| Formula | Symmetry | System | Functional | Remark | Result | experimental value |
|---|---|---|---|---|---|---|
| beta-PtO2 | - | - | DFT (PBEsol) | - | theoretical E_gap 0.59 eV | PtO2 (P-3m1): band gap = 1.8 eV (nanostructure, quoted from Jin et al.) |
| CoPd2(001) surface | C2/m, no. 12 | 5.9 Å film | DFT (r2SCAN) | - | theoretical E_gap 0.00 eV | - |
| BaSr3O4 | Pm-3m, no. 221 | P_O center (next to 6 Sr), 1 in 16 | AM05 | doubtful: differences from other cells or methods may come from unequal k-meshes, smearings or other settings | largest local spin magnetic moment μ_spin 0.280 μ_B | - |
| Nb2RhS6 | - | neutral S vacancy (site 1 of 3) in a sheet, 45-atom cell | DFT-LDA | - | electron work function 5.97 eV | - |
| La2Zn6SiGe | Amm2, no. 38 | - | MACE-MPA-0 (machine-learned potential) | - | B0 75 GPa | - |
| PbO | P63mc | sheet, 4 layers | vdW-DF-cx | - | theoretical E_gap 1.51 eV | bulk PbO (phase not stated): band gap = 2.0 eV |
| RhCoZnSn(110) surface | F-43m, no. 216 | 4.3 Å film | DFT (r2SCAN) | - | net magnetization 0.44 μB/atom | - |
| CoPO4 | Pnma | Ir substituting for Co, 1 in 8 | DFT (r2SCAN) | not the ground state | substitution energy E_sub 1.60 eV | - |
| YbZn2As2 | P-3m1, no. 164 | - | rSCAN | doubtful | average DOS within approximately ±0.4 eV of the Fermi level 0.006 states/eV per atom | - |
| Ag5Al | - | slab model of the (11-20) surface, about 9 Å thick ({110} on the underlying cubic axes), with Au for the outermost Ag | hybrid DFT (HSE06) | - | theoretical E_gap 0.00 eV | - |
| La3Pd2Si2N3 | I4/mmm, no. 139 | Ga_Si center, 1 in 10 | DFT (PBEsol) | - | average DOS within approximately ±0.4 eV of the Fermi level 0.334 states/eV per atom | - |
| L12 FePd3 | Pm-3m, no. 221 | Si_Pd center, 1 in 24 | DFT (r2SCAN) | doubtful: it includes the strain energy of another functional's geometry | substitution energy E_sub -0.77 eV | - |
| Sc6PAs5 | C2/m, no. 12 | Ge_As center (site 3 of 3), 1 in 20 | DFT (PBEsol) | - | average DOS within approximately ±0.4 eV of the Fermi level 0.186 states/eV per atom | - |
| Bi2Sb2Se3Te3 | - | Sb_Te[0] center (6-fold site) in a sheet, 20-atom cell, from the pure elements | LAK | doubtful: it includes the strain energy of another functional's geometry | E_f 1.20 eV | - |
| GaTaO4 | Cmmm | N substituting for O (next to 1 Ga and 2 Ta), 1 in 16 | hybrid DFT (HSE06) | - | theoretical widest band gap in the vicinity of the Fermi level 2.531 eV; theoretical energy separation between the highest filled and lowest empty states 2.531 eV; net spin magnetic moment per cell 1 μ_B; largest local spin magnetic moment μ_spin 0.686 μ_B | undoped GaTaO4 (P2/c): band gap = 4.61 eV (powder, diffuse reflectance) |
| Pd4AgSn | - | slab model of the (100) surface, about 8 Å thick (on the ordered crystal's own axes), with Cu for the outermost Pd | DFT (PBEsol) | - | electron work function 4.47 eV | - |
| AgIn(100) surface | P21/m, no. 11 | 13.0 Å film | DFT (r2SCAN) | doubtful: it includes the strain energy of another functional's geometry | surface energy γ 0.58 J/m^2 | - |
| BaTiNiAs2 | I-4m2 | (100) surface, 12.0 Å film | DFT (r2SCAN) | - | surface energy γ 1.14 J/m^2 | - |
| VCoAs(001) surface | Pnma, no. 62 | 13.7 Å film | DFT-LDA | doubtful: it includes the strain energy of another functional's geometry | surface energy γ 2.43 J/m^2 | - |
| Ta3NbMn2 | - | (110) film, about 9 Å thick ({110} on the underlying cubic axes) | DFT (r2SCAN) | - | average DOS within approximately ±0.2 eV of the Fermi level 0.944 states/eV per atom | - |
| CeCoGeH(100) surface | P4/nmm, no. 129 | 9.9 Å film | hybrid DFT (HSE06) | - | theoretical direct gap Eg,dir 0.226 eV | - |
| FeSi2 | P4/mmm | Pt substituting for Si, 6.25% Pt | hybrid DFT (HSE06) | - | average DOS within approximately ±0.4 eV of the Fermi level 0.170 states/eV per atom | - |
| U2Co2Al | P4/mbm, no. 127 | - | DFT (r2SCAN) | - | unit-cell parameter a 7.052 Å; c-axis length 3.355 Å | a = 7.091, c = 3.461 Å (U3Si2 type) |
| Hf3TaSb4 | R3 | - | mBEEF | - | atomic volume 20.7 Å3/atom | - |
| LaRuSi2(010) surface | P21/m, no. 11 | 6.1 Å film | rev-vdW-DF2 | doubtful: it includes the strain energy of another functional's geometry | surface energy γ 1.61 J/m^2 | - |
| FeIr3 | Pm-3m, no. 221 | Mo_Fe center, 25% Mo | hybrid DFT (HSE06) | - | average DOS within approximately ±0.4 eV of the Fermi level 0.507 states/eV per atom; spin polarization P close to the Fermi level 13.73 %; net spin magnetic moment per cell 12.87 μ_B; largest local spin magnetic moment μ_spin 3.698 μ_B | - |
| AuSn | Pnma | - | hybrid DFT (HSE06) | - | average DOS within approximately ±0.2 eV of the Fermi level 0.382 states/eV per atom | - |
| Ga2SbP | Pmc21 | - | PET-OMat-S (machine-learned potential) | - | ΔE_mix vs. P63mc GaP and P63mc GaSb 45.93 meV/atom | - |
| BaMg4In8 | C2/m, no. 12 | V_In[0] center (site 1 of 4), 26-atom cell | hybrid DFT (HSE06) | - | average DOS within approximately ±0.4 eV of the Fermi level 0.373 states/eV per atom | - |
| Au2AgSn | P4/mmm, no. 123 | Pt_Ag center, 1 in 8 | DFT (PBEsol) | - | substitution energy E_sub -0.10 eV | - |
| Mg5Rh6Si(010) surface | Cmmm, no. 65 | 6.4 Å film | SevenNet-0 (machine-learned potential) | - | surface energy γ 1.66 J/m^2 | - |
| HgZn3Se4 | P3m1, no. 156 | - | N12 | doubtful: it includes the strain energy of another functional's geometry | ΔEf -0.50 eV/atom | - |